First-principles data

crystal	space group	case	functional	remark	highest zone-center phonon [cm-1]	measured
CaLaAuCu	P3m1	-	PET-OMat-S (machine-learned potential)	without LO-TO splitting	211	-
Li₂O₃Ti	#65	on the lattice of Li2ZrO3	DFT (r2SCAN)	without LO-TO splitting	605	-
Mo₃Nb₅	#123	+1% biaxial strain in the (100) plane	SevenNet-l3i5 (machine-learned potential)	without LO-TO splitting	188	-
PSSe₂Tl	#71	on the lattice of CsPSSe2	DFT (r2SCAN)	without LO-TO splitting	506	-
Bi₂Co₂TiV	#115	-	PET-OMat-S (machine-learned potential)	without LO-TO splitting	241	-
α-PtTi	-	-	hybrid DFT (HSE06)	without LO-TO splitting	260	-
Ag₃Cd₂	#71	-3% uniaxial strain along [001]	PET-OMat-S (machine-learned potential)	without LO-TO splitting	132	-
ordered AgGaSe₀.₅S₀.₅Te	#5	+1% biaxial strain in the (001) plane	PBE0+SOC	without LO-TO splitting	320	-
NaSbTe2	R3m	-	DFT (PBEsol)	without LO-TO splitting	168	-
CuPt₂W	#123	-1.5% biaxial strain in the (100) plane	DFT (r2SCAN)	without LO-TO splitting	228	-
GeMg₂O₄	#227	at 6 GPa	PET-OMat-S (machine-learned potential)	without LO-TO splitting	747	GeMg2O4 (Fd-3m) at ambient pressure: highest zone-centre phonon 777 cm⁻¹ (powder, Raman)
CuSn₂	#140	-	hybrid DFT (HSE06)	without LO-TO splitting	137	-
CdN₆	#5	-	DFT (PBEsol)	without LO-TO splitting	2173	-
Ni₂P₂Zr	#139	+1% biaxial strain in the (100) plane	DFT (PBEsol)	without LO-TO splitting	420	-
LaHCl2	R3m	-	HSE06+D3	without LO-TO splitting	1108	-
BaCu₂Mg₂	#139	-1.5% uniaxial strain along [001]	DFT (PBEsol)	without LO-TO splitting	246	-
TlHF2	R-3m	-0.5% uniaxial strain along [0001]	DFT (PBEsol)	without LO-TO splitting	1451	-
Ga2Al3N5	Imm2	-	DFT (PBEsol)	without LO-TO splitting	762	-
ordered KGa₀.₅In₀.₅O₂	#10	-	r²SCAN+D3(BJ)-ATM	without LO-TO splitting	549	-
Ba₂Cu₂O₂Se₂Zn	#139	-	DFT (PBEsol)	without LO-TO splitting	420	-
Pd2HfGe2	I4/mmm	-	DFT (PBEsol)	without LO-TO splitting	328	-
HfS₂	#227	-	PET-OMAD-S (machine-learned potential)	without LO-TO splitting	326	HfS2 (1T, P-3m1): highest zone-centre phonon 340.2 cm⁻¹ (300 K, Raman scattering)
Cs₂I₄Se	#139	+2.4% biaxial strain in the (001) plane, other dimensions held	optB88-vdW	without LO-TO splitting	139	-
Pb3MgSe2Te2	R3m	-	DFT (r2SCAN)	without LO-TO splitting	212	-
Ga₄Ni₂Y	#139	-	hybrid DFT (HSE06)	without LO-TO splitting	258	-
CuIr₂Rh	#99	-	PET-OMat-S (machine-learned potential)	without LO-TO splitting	232	-
O₃Rb₂Te	#150	+1.5% biaxial strain in the (0001) plane, other dimensions held	PET-OMAD-S (machine-learned potential)	without LO-TO splitting	728	-
Lu2B	Fm-3m	-	DFT (r2SCAN)	without LO-TO splitting	372	-
ordered In₀.₂₅Ga₀.₇₅P₀.₇₅As₀.₂₅	#38	-0.5% uniaxial strain along [001]	DFT (PBEsol)	without LO-TO splitting	357	-
AuKS	#62	-	hybrid DFT (HSE06)	without LO-TO splitting	336	-
F₆NiSn	#148	at 5 GPa	DFT (PBEsol)	without LO-TO splitting	584	-
AsCoO₄	#12	-	r²SCAN+D3(BJ)	without LO-TO splitting	689	-